Compound, Space group, Theory, V/N [A^3/atom], measured
Cu3PS4, Pm, PET-OMAD-S (machine-learned potential), 17.0, Cu3PS4 (Pmn21): volume = 17.52 Å³/atom (diffraction)